Calculated properties

## cubic perovskite BaRuO3
hybrid DFT (HSE06) results
calculated VBM–CBM gap: 0.00 eV

## ordered Sn0.5Ge0.5O2(001) surface (I41/a), 8.0-Å-thick slab
DFT (r2SCAN) results
calculated VBM–CBM gap: 1.86 eV

## VBr3 (R-3), freestanding sheet, 2 layers thick
hybrid DFT (HSE06) results
calculated VBM–CBM gap: 2.25 eV

## MoFeP (Pnma)
optB88-vdW results
calculated VBM–CBM gap: 0.00 eV

## NbSiAs(100) surface (P4/nmm), 8.7-Å-thick slab
DFT (PBE) results
calculated VBM–CBM gap: 0.00 eV
measured: bulk NbSiAs (P4/nmm): band gap 0 eV (a metal, no gap)

## L12 HfAl3(111) surface (Pm-3m), 16.4-Å-thick slab
DFT (PBE) results
calculated VBM–CBM gap: 0.00 eV
measured: bulk HfAl3 (I4/mmm): band gap 0 eV (metallic, no gap)

## Mo3InSe3(0001) surface (P63/m), 8.9-Å-thick slab
DFT-LDA results
calculated VBM–CBM gap: 0.00 eV
measured: bulk Mo3InSe3 (P63/m): band gap 0 eV (a metal, no gap)

## Mn2Cu3(100) surface (C2/m), 11.0-Å-thick slab
DFT (PBE) results
calculated VBM–CBM gap: 0.00 eV

## GeSi2N4 (Pm)
HSE06@PBE results
calculated VBM–CBM gap: 5.24 eV

## MnO, (001) film, about 11 Å thick
PW91 results
remark: not the ground state
calculated VBM–CBM gap: 0.00 eV

## EuGe2-type CaSi2(11-20) surface, 15.5-Å-thick slab
PBE+D4 results
calculated VBM–CBM gap: 0.00 eV
measured: bulk CaSi2 (3-layer polytype, R-3m): band gap 0 eV (metallic, no gap)

## AgPS3(010) surface (C2/m), 6.7-Å-thick slab
RPBE results
calculated VBM–CBM gap: 1.91 eV

## MnP-type CrP (Pnma), (100) surface, 10.6 Å film
DFT (r2SCAN) results
remark: doubtful
calculated VBM–CBM gap: 0.00 eV

## Hf4Zr2Se11S, freestanding sheet
HSE03 results
calculated VBM–CBM gap: 0.96 eV

## AlAs, slab cut parallel to the (110) plane, thickness of about 8 Å, with substitution of the outermost As by Sb
LAK results
calculated VBM–CBM gap: 0.97 eV

## Cd2PCl, (11-20) film, about 9 Å thick (on the ordered crystal's own axes), with Sb for the outermost P
DFT (PBE) results
calculated VBM–CBM gap: 0.63 eV